Calculated properties

formula & symmetry & case & method & result & experiment \\
\hline
InNaSbH & P6₃mc & lattice fixed to that of NaInAsH & r²SCAN & computed band gap 0.9 eV & - \\
tetragonal scheelite BVO & I4₁/a & -3% uniaxial deformation along [001] & r²SCAN & computed band gap 2.3 eV & - \\
lead cadmium hydride (Pb₂CdH₆) & I4/mmm & - & SCAN+rVV10 & density of states within about 0.2 eV of the Fermi level 0.081 states/eV per atom & - \\
G-phase Al₁₂Mn & - & +0.75% biaxial strain parallel to (001) & rMS-RPBEl & density of states within about 0.4 eV of the Fermi level 0.285 states/eV per atom; energy relative to the unstrained cell 1.100 meV/atom; mean in-plane stress, positive in tension 1.538 GPa & - \\
cesium sodium arsenide (CsNa₂As) & R3m & - & r2SCAN+D3(BJ) & computed band gap 0.3 eV & - \\
CeRhIn & P-62m & - & PET-OMat-S (machine-learned potential) & volume 22 Å³ per atom & - \\
barium nickel oxide (BaNiO₂) & P3₁21 & - & r²SCAN & volume 16 Å³ per atom & BaNiO2 (Cmcm): volume = 15.58 Å³/atom (diffraction) \\
strontium indium cadmium chloride (SrIn₂CdCl₆) & R3 & - & r²SCAN & elastic constant C13 17.00 GPa; elastic constant C33 19.74 GPa; elastic constant C44 6.86 GPa; Poisson's ratio (Hill average) 0.407; longitudinal speed of sound in a polycrystal 2.819 km/s; transverse speed of sound in a polycrystal 1.117 km/s & - \\
nickel titanium sulfide (NiTi₂S₄) & C2/m & under 2 GPa pressure & WC & computed band gap 0.0 eV & - \\
GdNb2Al4 & I4/mmm & - & PBEsol+SOC & computed band gap 0.0 eV & - \\
C14H16Cu2N8S4 & P-1 & - & r2SCAN+D3(BJ) & magnetic moment 0.0 μB per atom & - \\
cesium lithium manganese hydride (Cs₂LiMnH₆) & P3̄m1 & - & LDA & magnetic moment 0.2 μB per atom & - \\